ordered ReS₀.₅Se₁.₅ in P3m1
functional: PBE
remark: doubtful: it includes the strain energy of another functional's geometry
formation energy per atom: -0.11 eV per atom

GeSi₅ in P3m1
functional: SevenNet-0 (machine-learned potential)
formation energy per atom: 0.00 eV per atom

Co₃PtSi₈ in C2/m
functional: r2SCAN
formation energy per atom: -0.43 eV per atom

YTlO3 in R32
functional: PBE
remark: doubtful: it includes the strain energy of another functional's geometry
formation energy per atom: -2.02 eV per atom

NiRh4Al5 in P4/m
functional: r2SCAN
remark: doubtful: it includes the strain energy of another functional's geometry
formation energy per atom: -1.06 eV per atom

SbVAs₂Cl₂ in P3m1
functional: PET-OMat-S (machine-learned potential)
remark: doubtful: it includes the strain energy of another functional's geometry
formation energy per atom: -0.24 eV per atom

ordered Ir₂Si₀.₅Ge₀.₅ in P-6m2
functional: PBEsol
formation energy per atom: -0.18 eV per atom

EuIr4P4 in P42/nmc
functional: PBE+U
formation energy per atom: -0.48 eV per atom

PbMgSeTe in R3m
functional: PBE
remark: doubtful: it includes the strain energy of another functional's geometry
formation energy per atom: -0.70 eV per atom

Pb2SbNbO6 in Amm2
functional: MACE-MPA-0 (machine-learned potential)
formation energy per atom: -1.77 eV per atom

TaIr₂NiSi₄ in Pm
functional: PET-OMat-S (machine-learned potential)
formation energy per atom: -0.30 eV per atom

InBN2 in P-6m2
functional: LDA
formation energy per atom: 0.96 eV per atom

In₆N₅P in P3m1
functional: PET-MAD-S 1.6 (machine-learned potential)
formation energy per atom: -0.08 eV per atom

Ta₂Nb₂WC₅ in Imm2
functional: PBEsol
remark: doubtful: it includes the strain energy of another functional's geometry
formation energy per atom: -0.49 eV per atom

Hf2Mo2CN in Cmmm
functional: PBEsol
formation energy per atom: -0.73 eV per atom

NiCo2Si6 in P-3m1
functional: PBE
formation energy per atom: -0.46 eV per atom

CaCuOS in Pmmm
functional: MACE-MPA-0 (machine-learned potential)
formation energy per atom: -1.28 eV per atom

Ru₃Cu₂ in P-3m1
functional: PBEsol
remark: doubtful: it includes the strain energy of another functional's geometry
formation energy per atom: 0.88 eV per atom

ZrSnS₄ in P-4m2
functional: PET-OMat-S (machine-learned potential)
formation energy per atom: -0.76 eV per atom

HfSi₅N₈ in R-3m
functional: MACE-MPA-0+D3(BJ) (machine-learned potential)
formation energy per atom: -1.09 eV per atom

Pt2CdZn in P4/mmm
functional: PBE
formation energy per atom: -0.45 eV per atom

MoTaS2Se2 in P3m1
functional: PBE+D3(BJ)
formation energy per atom: -0.89 eV per atom

IrCo2 in I4/mcm
functional: MACE-MPA-0 (machine-learned potential)
formation energy per atom: 0.41 eV per atom

C15 yttrium dialuminide
functional: rSCAN
remark: doubtful: it includes the strain energy of another functional's geometry
formation energy per atom: -0.61 eV per atom
expt.: formation enthalpy -160 kJ/mol, or -0.554 eV per atom (give or take 0.026, at 298 K, by high-temperature Calvet calorimetry)